DFT results

Formula  Space group  System  Method  Remark  Result  experimental value
C2LaNY2  P-3m1  -  DFT-PBEsol  without LO-TO splitting  top zone-centre optical mode 460 cm⁻¹  -
PdSe5  P2/m  -  DFT-PBEsol  -  V/N 20.9 Å³ per atom  -
CuSn  P21/m  -  RPA@r2SCAN  doubtful: it includes the strain energy of another functional's geometry  ΔEf 0.02 eV atom⁻¹  -
ordered Sc0.5In0.5N  Pmn21  -  hybrid DFT (HSE06)  -  calculated electronic band gap 2.53 eV  -
GeMg2O4  P-3m1  -  DFT (r2SCAN)  -  lowest optical phonon frequency at Γ (imaginary shown as negative) 129.7 cm⁻¹; direction-averaged optical dielectric constant 2.974; mean long-wavelength refractive index 1.725; birefringence (ne − no) 0.063  GeMg2O4 (Fd-3m): refractive index = 1.769 (powder, at 589 nm, grain immersion in white light)
CdGeSe4Zn  I-4  +1.2% [100] uniaxial strain  DFT-PBEsol  -  lowest optical phonon frequency at Γ (imaginary shown as negative) 61.83 cm⁻¹  -
NRu2  Pnnm  -  OFR2  -  V/N 11.4 Å³ per atom  -
BaNaO6WY  F-43m  -  DFT-PBEsol  -  lattice parameter along the a axis 8.275 Å; calculated density 6.203 g/cm^3; average nearest-neighbor distance ⟨dNN⟩ 2.155 Å  -
CuHfInNi  F-43m  -  DFT-PBEsol  -  V/N 15.3 Å³ per atom  -
Br2I2Sn  C2/c  -  r2SCAN+D3(BJ)  -  V/N 41.5 Å³ per atom  -
SSe4Sn2Te3Ti2  P1  -  DFT (r2SCAN)  -  V/N 33.1 Å³ per atom  -
C2TaZr  P-6  -  DFT (r2SCAN)  -  calculated density 9.099 g/cm^3; average nearest-neighbor distance ⟨dNN⟩ 2.162 Å; lattice parameter along the a axis 5.523 Å; c-axis length 6.139 Å; average distance from the Zr site to its 6 nearest neighbors 2.352 Å  -